Computed values

PBEsol gives the (11-20) surface of rhombohedral Ca2NI [R-3m] (7.5 Å film) a calculated smallest direct gap of 1.431 eV.

r2SCAN gives the (11-20) surface of rhombohedral ScZnAlO4 [R3m] (4.8 Å film) a calculated smallest direct gap of 3.492 eV.

HSE06@PBE predicts that the (010) surface of Li4SiGeO6 [Cm] (4.7 Å film) has a calculated smallest direct gap of 5.785 eV.

PBEsol+D3(BJ) gives Sb2Se2Te [R3m] a calculated smallest direct gap of 0.460 eV.

HSE06@PBE predicts that a two-dimensional structure of rhombohedral In2SeS [R3m] (2 layers) has a calculated smallest direct gap of 1.855 eV.

PBE gives the (110) surface of β-lithium antimonide (11.5 Å film) a calculated smallest direct gap of 0.879 eV. Experimentally, Li3Sb (Fm-3m) has a smallest direct gap of 3.1 eV (film, optical).

LDA predicts that the (010) surface of monoclinic lutetium tantalate [Pc] (5.0 Å film) has a calculated smallest direct gap of 3.957 eV.

HSE06@PBE predicts that a sheet of YCl3 [C2/m] (2 layers) has a calculated smallest direct gap of 6.401 eV.

HSE06 gives a two-dimensional structure of monoclinic Hf2TiS3Se3 [Cm] (1 layer) a calculated smallest direct gap of 1.068 eV.

LDA predicts that hexagonal LaCl3 [P63/m] has a calculated smallest direct gap of 3.986 eV. Measurements on LaCl3 (P63/m) find a band gap of 7.0 eV.

HSE06@PBE predicts that the (11-20) surface of rhombohedral LaAgF4 [R-3m] (8.3 Å film) has a calculated smallest direct gap of 4.639 eV.

PBE gives the (100) surface of LiBaGaP2 [I-4m2] (7.9 Å film) (remark: doubtful: the gap is so narrow that the bands may be crossed or inverted) a calculated smallest direct gap of 0.337 eV.

HSEsol gives the (0001) surface of alpha-quartz germanium dioxide (9.5 Å film) a calculated smallest direct gap of 5.489 eV. Experiment gives bulk GeO2 (hexagonal, quartz type, P3121) a band gap of 6.6 eV.

PBE+D3(BJ) gives cubic aluminum antimonide a calculated smallest direct gap of 1.256 eV. Experimentally, it has a smallest direct gap of 2.22 eV (zincblende, 298 K, electroreflectance).

revTPSS gives a (100) slab of cesium bifluoride (about 9 Å thick (on the ordered crystal's own axes), with Br for the outermost F) a calculated smallest direct gap of 4.517 eV.

HSE06@PBE predicts that CuPt-ordered GaAlAs2 [R3m] has a calculated smallest direct gap of 1.614 eV.

HSE06@PBE predicts that a sheet of BiSbI6 [R3] (1 layer) has a calculated smallest direct gap of 3.078 eV.

PBEsol gives the (100) surface of orthorhombic Ga4AlSb5 [Imm2] (4.3 Å film) a calculated smallest direct gap of 1.204 eV. Measurements on Al0.2Ga0.8Sb (alloy, F-43m) find a band gap of 0.94 eV (300 K, cast ingot, p-type 8.6e17 to 2.8e18 cm-3, optical).

HSEsol predicts that SiGeO4 [P21] has a calculated smallest direct gap of 6.358 eV.

PBEsol predicts that the (11-20) surface of trigonal PtSeTe [P3m1] (3.9 Å film) (remark: doubtful: the gap is so narrow that the bands may be crossed or inverted) has a calculated smallest direct gap of 0.669 eV.

HSE06 gives the (11-20) surface of trigonal Cd3SeTe2 [P3m1] (8.9 Å film) a calculated smallest direct gap of 2.274 eV.

PBEsol gives the (11-20) surface of KCaCO3F [P-6m2] (10.2 Å film) a calculated smallest direct gap of 4.120 eV.

GLLB-SC predicts that a two-dimensional structure of tetragonal PbFI [P4/nmm] (2 layers) has a calculated smallest direct gap of 3.797 eV.

HSE06@PBE predicts that Rb4PdPtC4 [C2/m] has a calculated smallest direct gap of 2.212 eV.

HSE06@PBE gives NaCl-type cesium iodide a calculated smallest direct gap of 4.759 eV. Experiment gives CsI (B2 (CsCl type), Pm-3m) a band gap of 6.4 eV (at zero pressure).

PBE gives the (100) surface of Cd4ZnTe5 [Imm2] (9.2 Å film) a calculated smallest direct gap of 1.446 eV. As measured, Cd0.8Zn0.2Te (alloy, F-43m) has an optical gap of 1.57 eV (300 K, transmission cut-on energy, optical transmission).

PBE0@PBE gives the (100) surface of tetragonal Ga3As2P [I-4m2] (8.0 Å film) a calculated smallest direct gap of 2.816 eV.

r2SCAN predicts that the (001) surface of rock-salt BaSe [Fm-3m] (6.7 Å film) has a calculated smallest direct gap of 2.581 eV. When bulk BaSe (NaCl type, Fm-3m) is measured, the smallest direct gap is 3.66 eV (single crystal, 2 K, direct gap at X point).

HSE06@PBE gives the (110) surface of zinc-blende gallium phosphide (11.5 Å film) a calculated smallest direct gap of 2.440 eV. Experiment gives bulk GaP (F-43m) a smallest direct gap of 2.9 eV (extrapolated to 0 K, photoconductivity).

LDA predicts that the (100) surface of triclinic BeAgGaS3 [P-1] (9.7 Å film) has a calculated smallest direct gap of 0.694 eV.

LAK predicts that trigonal Ga3As2Sb [P3m1] has a calculated smallest direct gap of 0.240 eV.

HSE06@PBE gives the (100) surface of tetragonal Al3PAs2 [I-4m2] (4.0 Å film) a calculated smallest direct gap of 3.010 eV.